According to DFT-PBE, AgNiF6 (P-1) has a cell volume per atom of 13 Å³/atom.
According to r2SCAN+rVV10, lithium thioantimonate (Pban) has a cell volume per atom of 22 Å³/atom.
At the r2SCAN+U+rVV10 level, Li2V4O9 (P4/n) shows a cell volume per atom of 15 Å³/atom.
According to DFT (r2SCAN), indium antimonide (P42/mnm) has a cell volume per atom of 37 Å³/atom. Experiment gives InSb (F-43m) a volume of 33.98 Å³/atom (diffraction).
At the r2SCAN+rVV10 level, cesium tetrafluoroaluminate (P-62m) shows a cell volume per atom of 16 Å³/atom. In the lab, it shows a volume of 16.12 Å³/atom (diffraction).
At the r2SCAN+U level, MnFeO4 (Cmcm) shows a cell volume per atom of 12 Å³/atom.
According to rev-vdW-DF2, LiSnCl3 (R3c) has a cell volume per atom of 24 Å³/atom.
At the HSEsol level, CaMg3Te4 (Pmn21) shows a cell volume per atom of 35 Å³/atom.
At the hybrid DFT (HSE06) level, Ba18Dy7Ga5O36 (P-3) shows a cell volume per atom of 16 Å³/atom.
According to DFT-PBE, sodium tetrafluoroborate (P3121) has a cell volume per atom of 13 Å³/atom. In the lab, NaBF4 (Cmcm) shows a volume of 12.11 Å³/atom (diffraction).
According to DFT (r2SCAN), Zr3Ti2Rh3 (P63/mcm) has a cell volume per atom of 18 Å³/atom.
At the DFT-PBE level, Cs2PrSbSe (C2/m) shows a cell volume per atom of 50 Å³/atom.
According to DFT (r2SCAN), Cs2HgF4 (I4/mmm) has a cell volume per atom of 22 Å³/atom.
According to r2SCAN+D4, GeH4 (I-43m) has a cell volume per atom of 15 Å³/atom.
According to DFT (r2SCAN), KCuH2 (C2/c) has a cell volume per atom of 16 Å³/atom.
At the DFT (r2SCAN) level, Ag2FeO3 (Cmc21) shows a cell volume per atom of 14 Å³/atom.